Compound, Symmetry, System, Method, Remark, Result, experiment
B12Hf, #225, -, G0W0@HSE06 with spin-orbit coupling, -, signed inversion gap at the G0W0 level (negative when bands are inverted) -0.53 eV; G0W0 class margin 0.53 eV, -
YFeSi, P4/nmm, -, PBEsol, -, ω_ln 20.2 meV; λ_L (clean limit) 76 nm; ξ_0 (clean limit) 604 nm; λ × mean-squared phonon energy 249 meV², -
NbO6RuSr2, #98, -, r²SCAN, the magnetic order is undecided, total magnetic moment per atom 0.10 μB/atom, -
CaLa3Mn2NbO12Ti, #1, -, r2SCAN+U, -, bulk modulus B 153 GPa, -
SrFeAsO, P21/m, -, r²SCAN, -, V/N 17.0 Å³/atom, -
SrScO, P2/m, -, r²SCAN, -, "largest atomic magnetic moment 0.17 μB; magnetization 0.00 T; magnitude of the spin polarisation P at the Fermi energy 4 %; lowest energy among non-FM spin configurations, referenced to FM 46 meV per magnetic atom", -
Ca2CoRh4B4, Fmmm, -, r²SCAN, -, formation energy -0.60 eV atom⁻¹, -
InS2Sc, #194, -, AFQMC on cohesion (against r2SCAN), -, ΔE_coh (AFQMC − DFT) 0.08 eV atom⁻¹, -
F3NV2, #123, -, r2SCAN+U, -, bulk modulus B 164 GPa, -
Ag5B2F12, #2, (010) face, r²SCAN, -, E_surf 0.23 J/m2, -
Fe2GeN4Zn, #31, -, r²SCAN, -, V/N 11.4 Å³/atom, -
Fe2O3, #7, -, r2SCAN+U, -, V/N 11.0 Å³/atom, Fe2O3 (R-3c): volume 10.06 Å³/atom (diffraction)